First-principles data

GGA-PBEsol gives a TiSc₂SiO₇(010) slab (Cm, no. 8) (4.3 Å film) a mean nearest-neighbour distance of 1.771 Å, an extent of the slab's atomic coordinates along the surface normal of 3.112 Å and a minimum interatomic distance of 1.618 Å.
vdW-DF2 predicts that ZnGeCSe (R3m) (remark: doubtful) has a density of states N(E) averaged over approximately EF ± 0.2 eV of 0.033 states/eV per atom.
r²SCAN predicts that Zr (Fm-3m) has a theoretical VBM–CBM gap of 0.00 eV. When Zr (P63/mmc) is measured, the band gap is 0 eV (a metal, no gap).
GGA-PBEsol predicts that Si substituting for N (site 2 of 2) in BN (P-6m2) (1 in 18) (remark: doubtful: it includes the strain energy of another functional's geometry) has a substitution energy of 8.17 eV.
r²SCAN predicts that the (111) surface of Te (Pm-3m) (10.9 Å film) (remark: doubtful) has a work function of 5.43 eV. In experiments on Te (hexagonal, P3121), the work function is 4.95 eV.
PW91 predicts that Sn4PbS3Te2 (R3m) (remark: doubtful: the gap is so narrow that the bands may be crossed or inverted) has a theoretical minimum direct band gap of 0.196 eV.
GGA-PBEsol predicts that NbTaB₂ (Amm2, no. 38) has a density of states N(E) averaged over approximately EF ± 0.4 eV of 0.217 states/eV per atom.
r²SCAN predicts that RbSbO₃ (Pm3̄m, no. 221) (remark: doubtful) has a density of states N(E) averaged over approximately EF ± 0.4 eV of 0.070 states/eV per atom.
MACE-MPA-0 (machine-learned potential) gives the neutral Lu vacancy in LuRbSe₂ (R3̄m, no. 166) (28-atom cell, from the pure elements) an E_f of 6.76 eV.
GGA-PBE predicts that Li incorporated on the Au sublattice in Al₇Au₃Lu (R3̄c, no. 167) (1 in 12) has a density of states N(E) averaged over approximately EF ± 0.4 eV of 0.208 states/eV per atom.
MACE-MPA-0 (machine-learned potential) gives TiHfGe₂O₈ (I4̄m2, no. 119) a formation energy of -2.53 eV per atom.
MEAM (force field) predicts that the (101) surface of FeMn (P4/mmm) (4.0 Å film) has a surface formation energy of 1.64 J m-2.
GGA-PBE predicts that the neutral Mn vacancy in manganese diboride (P6/mmm, no. 191) (24-atom cell) (remark: not the ground state) has an average displacement of first-nearest-neighbor atoms away from the defect site of -0.034 Å and a maximum host-atom displacement Δr_max of 0.042 Å.
PBE0@PBE gives a MgGeO₂(001) slab (Pnma, no. 62) (5.0 Å film) an ionisation energy of 7.08 eV.
PBE+D3(BJ) gives a sheet of Hf2TiSe3Te3 (Cm) (2 layers) a density of states N(E) averaged over approximately EF ± 0.2 eV of 0.258 states/eV per atom.
LDA gives the neutral Se vacancy in CuNaSe (Cmme, no. 67) (under +0.8% of biaxial strain in the (110) plane, 24-atom cell, from the pure elements) (remark: doubtful: it includes the strain energy of another functional's geometry) an E_f of 2.14 eV.